According to DD-r²SCANH with spin-orbit coupling, CaHgO2 (R-3m) has a theoretical energy band gap of 4.84 eV.

According to HSEsol, KMg2AlS4 (I-42m) has a theoretical energy band gap of 3.87 eV.

At the r²SCAN level, Ba2AcNbO6 (P21/c) shows a net magnetic moment μ of 0.00 μ_B/atom.

At the rev-vdW-DF2 level, TlBiSI2 (P21/m) shows a theoretical direct gap E_g^dir of 1.68 eV.

At the r²SCANh level, BaLiSe₄Ta (I222, no. 23) shows a mean atomic volume of 30.4 Å^3/atom.

According to r²SCAN, RbKPd2F6 (P4/mmm) has an enthalpy of formation of -2.13 eV per atom.

At the r²SCAN+rVV10 level, AlBSe3 (Cc) shows a theoretical energy band gap of 2.02 eV.

According to PBE, VZn₂ (P6/mmm, no. 191) has an enthalpy of formation of 0.04 eV per atom.

According to r²SCAN+rVV10, sarcopside-type trinickel bis(orthophosphate) has a crystal density of 4.48 g/cm^3, an energy above the convex hull of competing phases of -34 meV per atom and a cohesive energy of 5.36 eV per atom.

According to PBEsol, RbLi2SbS4 (I-42m) has a crystal density of 2.98 g/cm^3.

According to r²SCAN+rVV10, S₁₀Sc₇U₂ (Pm, no. 6) has a mean atomic volume of 19.1 Å^3/atom.

At the r²SCAN level, Br₇Cr₃K₄O₆ (P1̄, no. 2) shows a theoretical energy band gap of 1.47 eV.

According to PBE, Cs5GdO4 (R3) has an enthalpy of formation of -1.62 eV per atom.

At the rev-vdW-DF2 level, Cl₇Mo₃Se (P3m1, no. 156) shows a net magnetic moment μ of 0.09 μ_B/atom.

According to HSE06, Br₃KMg (R3m, no. 160) has a mean atomic volume of 34.1 Å^3/atom.

According to r²SCAN, Cl₃IrSr₃ (Pm3̄m, no. 221) has a crystal density of 4.44 g/cm^3 and a cohesive energy of 4.19 eV per atom.

Experimentally, Bi2O2Se (I4/mmm) has an electronic permittivity of 13.3 (single crystal, in the basal plane, infrared reflectivity fit). At the r²SCAN level, bismuth oxyselenide (I4/mmm, no. 139) shows an electronic part of the relative permittivity at the r²SCAN level of 10.95.

Experimentally, Li5AlO4 (phase not stated) has a density of 2.22 g/cm³. At the r²SCAN level, pentalithium aluminate (P4̄m2, no. 115) shows a crystal density of 2.26 g/cm^3, an energy above the convex hull of competing phases of 44 meV per atom and a cohesive energy of 4.64 eV per atom.

According to r²SCAN, BHMg₂N₂ (C2/m, no. 12) has a theoretical energy band gap of 3.53 eV.

At the r²SCAN level, Ta2Ru5B4 (Pbam) shows a net magnetic moment μ of 0.00 μ_B/atom.

Experimentally, Be5Pd (phase not stated) has a density of 4.67 g/cm³ (X-ray density). According to r²SCAN, Be₅Pd (F4̄3m, no. 216) has a crystal density of 4.72 g/cm^3, an energy above the convex hull of competing phases of -54 meV per atom, a cohesive energy of 4.17 eV per atom and a DOS at the Fermi level of 0.15 per eV per atom.

At the PBEsol level, CmAu2Ge2 (P21/m) shows a f → unoccupied band transition energy within Hubbard-I of 4.2 eV.

At the r²SCAN level, I₂Mg₃Se₄Si (Pnma, no. 62) shows a net magnetic moment μ of 0.00 μ_B/atom.

At the r²SCAN level, As₂Hf₆Si (P6̄, no. 174) shows a net magnetic moment μ of 0.00 μ_B/atom.